DFT results

Hf-Ta-Ag compound Hf<sub>5</sub>TaAg<sub>2</sub> (P-4m2), +2.4% uniaxial strain along [001] by r²SCAN+SOC => density of states within about 0.2 eV of the Fermi level 0.873 states/eV per atom
V-Pd compound V<sub>5</sub>Pd (C2/m), -2.25% biaxial strain in the (001) plane by r²SCAN => lattice constant a 9.211 Å, lattice constant b 2.974 Å, lattice constant c 6.031 Å, density 7.614 g/cm³, mean distance to the nearest neighbour 2.528 Å, shortest distance from Pd to its first shell of neighbours 2.625 Å
post-perovskite Fe<sub>2</sub>O<sub>3</sub> (Cmcm), -2.4% biaxial strain in the (010) plane by GGA-PBEsol (remark: doubtful) => volume 8 Å³ per atom; vs lab value: unstrained Fe2O3 (R-3c): volume 10.09 Å³/atom (diffraction)
CoFCl (P2<sub>1</sub>/m), spins parallel by B3PW91 => magnetic moment 1.0 μB per atom